First-principles data

1. monoclinic Sr2GaSbO6 in C2/m: DFT-HSE06 theoretical energy gap 3.31 eV; vs observed: Sr2GaSbO6 (B-site ordered tetragonal double perovskite, I4/m): band gap 3.83 eV (powder, 300 K, diffuse reflectance)
2. Sm2ZnGa3 in Fmmm: DFT-r2SCAN (remark: 4f levels left out) theoretical energy gap 0.00 eV